According to TM, Sr$_2$CuPdCl$_8$ [No. 69] (remark: not the ground state) has a largest spin moment on one atom of 0.539 μB and an energy of mixing from SrCuCl4 and SrPdCl4 in the I4/mcm structure of 0.050 meV/atom.

In experiments on NiWO4 (P2/c), the ordered moment is 2.25 μB (for Ni, by neutron diffraction, on a single crystal). At the PBEsol level, nickel tungsten oxide (NiWO$_4$) [No. 13] ((010) biaxial strain, ε$_∥$ = +1.5%, ε$_⊥$ = 0) (remark: not the ground state) shows a largest spin moment on one atom of 1.545 μB, an energy relative to the unstrained cell of 5.750 meV/atom and a mean in-plane stress, positive in tension of 5.688 GPa.

At the N12 level, Eu$_2$FeH$_6$ [No. 225] shows a largest spin moment on one atom of 6.659 μB.

According to r²SCAN, RuCuBi2O6 [R3] (at 6 GPa) (remark: not the ground state) has a largest spin moment on one atom of 1.354 μB.

According to HSE06, Ca$_2$MnO$_3$ [No. 71] has a largest spin moment on one atom of 4.473 μB.

At the TASK level, KFeI$_4$ [No. 81] shows a largest spin moment on one atom of 3.844 μB.

Experimentally, Bi2CuO4 (P4/ncc) has an ordered moment of 0.85 μB (for Cu, by neutron diffraction). According to r²SCAN, kusachiite (bismuth cuprate) (remark: not the ground state) has a largest spin moment on one atom of 0.632 μB.

According to PBEsol, Li₃CeBi₂ [P3̄m1] (+0.75% biaxial strain in the (10-10) plane) has a largest spin moment on one atom of 0.956 μB, an energy relative to the unstrained cell of 0.661 meV/atom and a mean in-plane stress, positive in tension of 0.603 GPa.

In experiments on Ba2LaRuO6 (P-1), the ordered moment is 1.96 μB (powder, for Ru, neutron diffraction). At the PBEsol+SOC level, Ba2LaRuO6 [P-1] (remark: not the ground state) shows a largest spin moment on one atom of 1.927 μB and a largest orbital moment on one atom, in size of 0.030 μB.

Experimentally, Mg2Er (P63/mmc) has an ordered moment of 7.6 μB (for Er, 3.7 K, neutron powder diffraction). At the PBEsol level, Mg$_2$Er [No. 227] shows a largest spin moment on one atom of 2.416 μB.

According to PBEsol, ZnCrF$_6$ [No. 148] has a largest spin moment on one atom of 1.712 μB.

According to r²SCAN, Fe2As2O7 [C2/m] (remark: doubtful: it relaxed to a cell whose proportions differ from the given one's by over 8%) has a largest spin moment on one atom of 3.583 μB.

At the LDA level, Mg$_2$V$_2$I$_3$Br$_5$ [No. 8] (remark: not the ground state) shows a largest spin moment on one atom of 2.530 μB.

According to PBEsol, PbOsF6 [R-3] (remark: doubtful) has a largest spin moment on one atom of 1.145 μB.

According to r2SCAN+SOC, ZrIrPtNi [No. 47] has a largest spin moment on one atom of 0.497 μB and a largest orbital moment on one atom, in size of 0.033 μB.

At the BEEF-vdW level, ordered VI$_{0.75}$Br$_{1.25}$ [No. 8] (remark: not the ground state) shows a largest spin moment on one atom of 2.712 μB and an energy of mixing from VI2 and VBr2 in the P-3m1 structure of 9.927 meV/atom.

At the HSE06 level, YVCu$_2$Te$_4$ [No. 10] shows a largest spin moment on one atom of 2.163 μB.

At the HSEsol level, Ti2Nb3N5 [P-6m2] shows a largest spin moment on one atom of 0.599 μB.

At the PBEsol level, Ba$_2$V$_3$O$_9$ [No. 4] ((001) biaxial strain, ε$_∥$ = +1%, ε$_⊥$ = 0) shows a largest spin moment on one atom of 0.713 μB, an energy relative to the unstrained cell of 1.222 meV/atom and a mean in-plane stress, positive in tension of 1.324 GPa.

According to vdW-DF-C09, Na$_2$MnSnI$_6$ [No. 146] has a largest spin moment on one atom of 4.524 μB.

According to HSE06, NiMnCr$_4$Se$_8$ [No. 216] (remark: doubtful) has a largest spin moment on one atom of 4.390 μB.

At the r²SCAN level, MnTiF6 [Fm-3m] (+1% uniaxial strain along [111]) shows a largest spin moment on one atom of 4.406 μB, an energy relative to the unstrained cell of 0.202 meV/atom and a uniaxial stress, positive in tension of 0.420 GPa.

At the r²SCAN level, TiCrSn$_2$O$_8$ [No. 71] shows a largest spin moment on one atom of 1.846 μB.

At the r²SCAN level, AgErS2 [R-3m] shows a largest spin moment on one atom of 2.885 μB.

At the HSE06 level, Ag$_2$MnSnSe$_4$ [No. 121] shows a largest spin moment on one atom of 4.567 μB.

According to r²SCAN, cubic manganese hexafluorozirconate ((001) biaxial strain, ε = +0.5%) has a largest spin moment on one atom of 4.440 μB, an energy relative to the unstrained cell of 0.518 meV/atom and a mean in-plane stress, positive in tension of 0.936 GPa.

According to HSE06, Fr$_2$MoOCl$_5$ [No. 107] has a largest spin moment on one atom of 0.484 μB.

At the TASK level, HgMn$_3$S$_2$Te$_2$ [No. 8] shows a largest spin moment on one atom of 4.421 μB.

According to LDA+U, LiFeF$_4$ [No. 65] has a largest spin moment on one atom of 4.225 μB.

At the PBEsol level, FeAuF$_6$ [No. 148] ((10-10) biaxial strain, ε = -1.6%) shows a largest spin moment on one atom of 3.483 μB, an energy relative to the unstrained cell of 1.144 meV/atom and a mean in-plane stress, positive in tension of -0.779 GPa.

At the BLYP level, nickel cyanamide (NiCN$_2$) [No. 63] shows a largest spin moment on one atom of 1.116 μB.

At the HISS level, LaNiO$_4$ [No. 2] (+2% uniaxial deformation along [001], cell otherwise fixed) shows a largest spin moment on one atom of 0.925 μB.